SCAN+rVV10 gives Rh4Sb4SeS3 in R3 (biaxially strained by -1.5% in the (0001) plane) an electron effective mass of 2.58 m0.
PET-OMAD-S (machine-learned potential) predicts that Sr2GePtO6 in Fm-3m has a volume per atom of 11.7 Å^3/atom.
HSE06 gives Mg4Pd3Cu in R-3m a lowest zone-center optical phonon frequency (negative if imaginary) of 82.32 cm⁻¹.
CHGNet 0.3.0 (machine-learned potential) predicts that Sr3MoO6 in P21/c has a volume per atom of 15.2 Å^3/atom.
HSE06 predicts that Ca2GaSe4 in P21/c (on the lattice of Ba2GaSe4) has a theoretical minimum direct band gap of 2.438 eV.
PET-MAD-S 1.6 (machine-learned potential) predicts that Mg2SnCdSe4 in C2/m has a Hill shear modulus of 34.36 GPa, a Young's modulus E in the Hill approximation of 86.55 GPa, a Poisson's ratio (Hill) of 0.260, an aggregate compressional wave velocity V_P of 4.423 km/s, a transverse sound velocity v_t of the polycrystalline aggregate of 2.520 km/s and an elastic Debye temperature θ_D of 293.9 K.
HSE06 gives Cu3As2O8 in P-1 (-0.75% [100] uniaxial strain) (remark: not the ground state) a volume per atom of 12.2 Å^3/atom. Experimentally, unstrained Cu3As2O8 (P21/c) has a volume of 11.85 Å³/atom (diffraction).
r2SCAN+rVV10+SOC gives C10H10F6IN2P in C2/m a theoretical E_g of 3.71 eV.
r2SCAN predicts that ReNiSn in P-43m (under 10 GPa) has a R(589 nm) of 55.21 %, an index of refraction n for 589 nm light of 3.982, an optical extinction coefficient at a wavelength of 589 nm of 3.277, an index of refraction n for 193 nm light of 1.651 and an optical extinction coefficient at a wavelength of 193 nm of 2.525.
r2SCAN+SOC predicts that CsUAgSe3 in Cmcm has a magnetization M of 0.32 μB per atom.
PBEsol predicts that W3GaC2 in P63/mmc has a theoretical E_g of 0.00 eV.
HSE12s gives EuPtAl2 in R-3m a theoretical E_g of 0.00 eV.